Calculated properties

hybrid DFT (HSE06) run on FeB (space group Cmcm), -1.2% biaxial strain in the (001) plane (remark: doubtful) finished: V/N = 8 Å3/atom; vs measured: unstrained FeB (Pnma): volume 8.23 Å³/atom (300 K, diffraction)
PET-OMAD-S (machine-learned potential) run on ScWV4 (space group F-43m) finished: V/N = 15 Å3/atom
DFT (PBEsol) run on V2O5 (space group P-1), at 12 GPa finished: V/N = 11 Å3/atom; vs measured: V2O5 (Pmmn) at ambient pressure: volume 12.65 Å³/atom (diffraction)
r2SCAN+SOC run on orthorhombic PtSi (space group Pnma), +1% uniaxial strain along [001] finished: V/N = 15 Å3/atom; vs measured: unstrained PtSi (Pnma): volume 14.95 Å³/atom (diffraction)
r2SCAN+D3(BJ) run on Rb2CaCdF6 (space group Fm-3m) finished: V/N = 17 Å3/atom
PET-OMAD-S (machine-learned potential) run on LaScSb (space group I4/mmm) finished: V/N = 28 Å3/atom
rVV10 run on AsFCl2 (space group Cm) finished: V/N = 25 Å3/atom
rVV10 run on Se4O9 (space group R-3), -1% biaxial strain in the (0001) plane finished: V/N = 13 Å3/atom
DFT (r2SCAN) run on InAlO2 (space group P63/mmc) finished: V/N = 12 Å3/atom
DFT (PBEsol) run on Hf2Si3Ge5 (space group R3m) finished: V/N = 24 Å3/atom
DFT (LDA) run on NaMoCl6 (space group R-3), +2% uniaxial strain along [0001] finished: V/N = 22 Å3/atom
DFT (PBEsol) run on ZnPdPtSi2 (space group C2) finished: V/N = 16 Å3/atom
BEEF-vdW run on AuFeO2 (space group R-3m) finished: V/N = 13 Å3/atom
SevenNet-0+D3(BJ) (machine-learned potential) run on TlLiMg3O4 (space group Cm) finished: V/N = 13 Å3/atom
HISS run on Ti6WO12 (space group R-3) finished: V/N = 11 Å3/atom
HSEsol run on RhPt5 (space group C2/m), +2.4% uniaxial strain along [100] finished: V/N = 15 Å3/atom
DFT (r2SCAN) run on CdIrZn2 (space group I-4m2) finished: V/N = 15 Å3/atom
DFT (PBEsol) run on Ba2ErPO6 (space group Fm-3m) finished: V/N = 13 Å3/atom
DFT (PBEsol) run on RuPtCuAl (space group F-43m) finished: V/N = 13 Å3/atom
hybrid DFT (HSE06) run on Ag2AsS3 (space group Imm2) (remark: doubtful: it relaxed to a cell whose proportions differ from the given one's by over 8%) finished: V/N = 23 Å3/atom
DFT (LDA) run on In3GaP3As (space group Pm) finished: V/N = 24 Å3/atom
DFT (LDA) run on half-Heusler MgCuSb finished: V/N = 19 Å3/atom; vs measured: volume 19.55 Å³/atom (diffraction)
hybrid DFT (HSE06) run on BeZn4SSe4 (space group R3m) finished: V/N = 21 Å3/atom
DFT (PBEsol) run on PdRhIn2 (space group Fm-3m) finished: V/N = 17 Å3/atom
r2SCAN+rVV10 run on AlB2N3 (space group Cm), -3% uniaxial strain along [100] finished: V/N = 8 Å3/atom
DFT (PBEsol) run on Zr2IrCo3 (space group R-3m) finished: V/N = 14 Å3/atom
DFT (r2SCAN) run on InGa6As7 (space group R3m) finished: V/N = 24 Å3/atom
DFT (r2SCAN) run on SrMg2Rh (space group R3m) finished: V/N = 26 Å3/atom
r2SCAN+SOC run on NbMoPt6Zn4 (space group I4/mmm) finished: V/N = 15 Å3/atom
MACE-MPA-0 (machine-learned potential) run on Ti2FeIr2NiAl2 (space group P-4m2) finished: V/N = 14 Å3/atom
DFT (r2SCAN) run on NbRhCoZn (space group I-4m2), at 20 GPa finished: V/N = 13 Å3/atom
HSE12 run on CoSi2 (space group I4/mcm) finished: V/N = 12 Å3/atom; vs measured: CoSi2 (Fm-3m): volume 12.87 Å³/atom (diffraction)